| formula | symmetry | system | theory | result | measured |
|---|---|---|---|---|---|
| ordered In$_{0.5}$Al$_{0.5}$N | P3m1, no. 156 | - | PBEsol | lattice parameter along the a axis 3.307 angstrom; c-axis length 5.447 angstrom; calculated density 5.467 g/cm3; avg. NN distance r$_{NN}$ 1.953 angstrom; average distance d$_{avg}$ from Al to the 4 nearest atoms 1.955 angstrom | - |
| In4Al4P4Sb3As | R3m | - | HSE06@PBE | theoretical bandgap 0.78 eV | - |
| ordered Sn$_{0.5}$Ge$_{0.5}$O$_{2}$(001) | I4$_{1}$/a, no. 88 | 10.9 Å film | PBEsol+D3 | electron affinity χ 6.81 eV | - |
| PtHfSi$_{2}$(100) | Pmn2$_{1}$, no. 31 | 6.2 Å film | AM05 | density of electronic states g(E) within roughly 0.2 eV on either side of the Fermi level 0.443 states/eV per atom | - |
| Cd$_{4}$GeSiO$_{8}$ | P3m1, no. 156 | - | PBEsol | lattice parameter along the a axis 6.432 angstrom; c-axis length 5.260 angstrom | - |
| ordered In$_{0.25}$Al$_{0.75}$N(010) | Cm, no. 8 | 8.0 Å film | LDA | ionization potential 5.74 eV | - |
| Sn4Se3S | Pm-3m | - | PBEsol | volume 25.6 Å³ per atom | - |
| Y2O3 | R-3c | (0001) surface, 7.5 Å film | PBEsol | avg. NN distance r$_{NN}$ 2.145 angstrom; film thickness (nucleus to nucleus) 5.743 angstrom; shortest interatomic contact 2.060 angstrom | - |
| Cu4BrCl3 | P-43m | - | r2SCAN | birefringence n$_{∥}$ − n$_{⊥}$ relative to the optic axis 0.000 | - |
| AgCu$_{3}$Br$_{4}$ | P-43m, no. 215 | - | GFN1-xTB (tight binding) | volume 26.1 Å³ per atom | - |
| cubic lanthanum dihydride | - | - | revPBE+D3(BJ) | volume 14.5 Å³ per atom | volume = 15.00 Å³/atom (diffraction) |
| rhombohedral indium monoselenide | - | - | PBE+D3(BJ) | volume 29.3 Å³ per atom | - |
| Al$_{7}$P$_{6}$As | Cm, no. 8 | - | PBEsol | theoretical largest energy gap near the Fermi level 1.356 eV; theoretical HOMO-LUMO energy gap ΔE$_{HL}$ 1.356 eV | - |
| ordered Cd$_{0.5}$Zn$_{0.5}$S(11-20) | P3m1, no. 156 | 3.9 Å film | PBEsol | electron affinity χ 3.57 eV | - |
| SrCaC2H4O6Cl2 | Cm, monoclinic | - | MACE-MPA-0 (machine-learned potential) | v$_{t}$ (polycrystal) 2.532 km/s; Debye temperature from elastic constants 353.7 K | - |
| L11 CuNi | R-3m, no. 166 | neutral missing Ni atom (v$_{Ni}$), 32-atom cell | LDA | total spin magnetic moment of the cell 1.414 μ_B; highest spin moment of any atom 0.127 μ_B | - |